Computed values

- Ag2CdGeSeTe3 (Cm), +2% uniaxial strain along [100], other dimensions held: DFT (r2SCAN) (remark: without LO-TO splitting) top zone-centre optical mode 232 cm⁻¹
- chalcopyrite AgGaS2 (I-42d): WC (remark: without LO-TO splitting) top zone-centre optical mode 355 cm⁻¹ [lab value: highest zone-centre phonon = 368 cm⁻¹ (a transverse E mode)]
- RuCu (Amm2): SevenNet-l3i5 (machine-learned potential) (remark: without LO-TO splitting) top zone-centre optical mode 266 cm⁻¹
- Ti3TaO (Pm-3m): vdW-DF-cx (remark: without LO-TO splitting) top zone-centre optical mode 566 cm⁻¹
- As3PSe6 (Pm), on the lattice of As3PTe6: PET-OMat-S+D3(BJ) (machine-learned potential) (remark: without LO-TO splitting) top zone-centre optical mode 326 cm⁻¹
- Hg$_{2}$Cd$_{2}$SeS$_{2}$Te (#6): SG4 (remark: without LO-TO splitting) top zone-centre optical mode 263 cm⁻¹
- BiPbCu (#216): hybrid DFT (HSE06) (remark: without LO-TO splitting) top zone-centre optical mode 98 cm⁻¹
- SnGe (#156), -0.75% (11$\bar{2}$0) biaxial strain: MACE-MPA-0+D3(BJ) (machine-learned potential) (remark: without LO-TO splitting) top zone-centre optical mode 229 cm⁻¹
- InGeO$_{3}$ (#162): r²SCAN+D3(BJ) (remark: without LO-TO splitting) top zone-centre optical mode 779 cm⁻¹
- Sr4SbBiO (I4mm): DFT (PBEsol) (remark: without LO-TO splitting) top zone-centre optical mode 279 cm⁻¹
- Ni3InSn2 (P6/mmm), +3% biaxial strain in the (0001) plane, other dimensions held: PET-OMat-S (machine-learned potential) (remark: without LO-TO splitting) top zone-centre optical mode 225 cm⁻¹
- Ga$_{5}$As$_{4}$Sb (#44): DFT (PBEsol) (remark: without LO-TO splitting) top zone-centre optical mode 260 cm⁻¹